Calculated properties

crystal; symmetry; system; theory; theoretical energy gap [eV]; expt.
Pb2GaNbO6; P4/mmm; -; PBE0@PBE; 3.35; -
HfS2; -; freestanding sheet; HSE06@PBE; 2.25; -
HfSi3C4; P3m1; -; hybrid DFT (HSE06); 1.61; -
SnMgTe2; R-3m; -; DFT (PBEsol); 0.00; -
zinc-blende GeC; -; +2% biaxial strain in the (001) plane; GFN1-xTB (tight binding); 2.64; -
TlInBi2F8; Cm; -; HSE06@PBE; 4.26; -
Ta3Nb3Ru2C4; P-3m1; +2% uniaxial strain along [1-100], other dimensions held; DFT (PBE); 0.00; -
double perovskite AlSr2SbO6; -; at 20 GPa; PBE+D4; 3.23; -
HgZnCd4Te6; Pm; +2.25% uniaxial strain along [010], other dimensions held; DFT (PBEsol); 0.29; -
In4TeSe2S; P3m1; P3m1 order with 0% unlike pairs; HSE06@PBE; 0.73; -
GaLuO3; P63/mmc; -0.8% biaxial strain in the (11-20) plane; HSE06@PBE; 4.20; -
reidite (ZrSiO4); I41/a; -; GW (G0W0 from PBE); 6.19; ZrSiO4 (I41/amd): band gap = 7.1 eV (estimate from synchrotron-excited luminescence spectra)